Relaxed structures from a DFT study of Rh on Ti's site in TiO2 (I41/amd)

They can include metastable forms and reference structures, such as a clean host or a free molecule. Learned potentials proposed many of the starting structures, and made any amorphous part.

A periodic cell (O48RhTi23, charge +1, net moment 2 μB), relaxed in DD-RSH-CAM with forces of up to 0.15 eV/Å left:
72
Lattice="0 0 9.58 -7.5551 7.5551 0 -9.4438 -1.8888 4.79" pbc="T T T"
Ti -3.81 2.832 1.144
Ti -7.554 6.568 1.23
O -5.676 2.838 1.616
O -9.444 6.607 1.635
O -7.56 2.831 3.163
O -3.793 2.831 3.154
O -11.328 6.592 3.164
O -7.56 6.582 3.176
Ti -5.663 -0.956 3.588
Ti -9.461 2.817 3.574
Ti -5.705 2.849 3.593
Ti -9.454 6.598 3.594
O -9.444 0.947 4.016
O -5.649 0.948 4.008
O -1.878 0.936 4.016
O -13.217 4.722 4.014
O -5.663 4.729 4.018
O -9.446 4.682 4.068
O -5.651 -0.95 5.545
O -13.243 2.836 5.547
O -5.664 2.84 5.547
O -9.445 -0.903 5.636
O -9.445 2.788 5.64
O -9.444 6.611 5.57
Ti -5.63 0.942 5.936
Rh -9.442 0.949 6.045
Ti -1.881 0.959 5.985
Ti -13.22 4.72 5.984
Ti -5.667 4.724 5.984
Ti -9.442 4.773 6.023
O -11.375 0.941 6.392
O -7.51 0.945 6.393
O -3.765 0.944 6.408
O -15.11 4.733 6.421
O -11.33 4.718 6.42
O -7.554 4.733 6.426
O -9.445 0.943 7.903
O -5.653 0.937 7.946
O -1.886 0.939 7.953
O -13.222 4.717 7.954
O -9.44 4.741 7.968
O -5.671 4.732 7.954
Ti -11.443 0.943 8.384
Ti -7.448 0.943 8.386
Ti -3.743 0.93 8.382
Ti -15.105 4.726 8.38
Ti -11.341 4.717 8.381
Ti -7.548 4.735 8.387
O -7.556 -0.934 8.802
O -11.323 2.822 8.803
O -7.554 2.842 8.806
O -3.787 2.83 8.797
O -11.327 6.603 8.808
O -7.546 6.65 8.853
O -11.352 0.94 10.336
O -7.547 0.946 10.335
O -3.79 0.934 10.335
O -15.116 4.73 10.347
O -11.336 4.713 10.346
O -7.563 4.722 10.36
Ti -7.539 -0.954 10.777
Ti -11.346 2.839 10.774
Ti -7.556 2.82 10.772
Ti -11.329 6.606 10.773
O -9.439 -0.925 11.223
O -5.662 -0.944 11.198
O -13.225 2.841 11.199
O -9.447 2.823 11.221
O -7.548 -0.949 12.741
O -11.341 2.829 12.74
Ti -9.43 -0.928 13.16
Ti -13.227 2.846 13.167
